AlGaTa2O8 (space group Cm); DFT-LDA; calculated min. direct gap 4.315 eV
zinc-blende Si0.5Ge0.5, uniaxial [001] strain of -3.6%, laterally clamped; hybrid DFT (HSE06); calculated min. direct gap 2.715 eV; total energy per atom referenced to zero strain 13.28 meV/atom; σ (uniaxial, tension positive) -5.588 GPa
cubic CSe2 (space group Pa-3, no. 205); HSEsol; calculated min. direct gap 3.234 eV; hole conductivity effective mass (directional harmonic mean) 1.083 m0
orthorhombic ordered Ba0.25Ca0.75S (space group Cmmm, no. 65), using the SrCa3S4 cell parameters; DD-PBE0; calculated min. direct gap 3.358 eV
orthorhombic Hg2ZnSSe2 (space group Cmc21, no. 36); hybrid DFT (HSE06); calculated min. direct gap 0.785 eV
β-TaNO (space group P21/c), +0.75% shear strain between [001] and [010]; hybrid DFT (HSE06); calculated min. direct gap 3.391 eV; total energy per atom referenced to zero strain 0.224 meV/atom; shearing stress 0.901 GPa; vs lab value: unstrained TaNO (P21/c): smallest direct gap = 2.67 eV (powder, optical)
Mg4ZnSSe4 (space group P1), -1% uniaxial strain along [001]; hybrid DFT (HSE06); calculated min. direct gap 3.484 eV; hole conductivity effective mass (directional harmonic mean) 0.628 m0; total energy per atom referenced to zero strain 0.461 meV/atom; σ (uniaxial, tension positive) -0.549 GPa
tetragonal YSc2Ga2N5 (space group I4/mmm, no. 139); hybrid DFT (HSE06); calculated min. direct gap 1.266 eV
CaAg2SnSe4 (space group I-42m), on the lattice of CaAg2SnS4; DFT (PBEsol); calculated min. direct gap 0.760 eV
Hf2TeSeH2Br2 (space group Pm); evGW0@PBEsol; calculated min. direct gap 2.711 eV; median energy of optical transitions 6.055 eV
monoclinic Al8N2AsP3Sb2 (space group C2, no. 5); hybrid DFT (HSE06); calculated min. direct gap 1.547 eV; median energy of optical transitions 5.019 eV
thortveitite-type In2Ge2O7, under +1.5% shear between [001] and [010]; hybrid DFT (HSE06); calculated min. direct gap 3.890 eV; hole conductivity effective mass (directional harmonic mean) 1.397 m0; total energy per atom referenced to zero strain 0.642 meV/atom; shearing stress 1.065 GPa; vs lab value: unstrained In2Ge2O7 (C2/m): band gap = 4.43 eV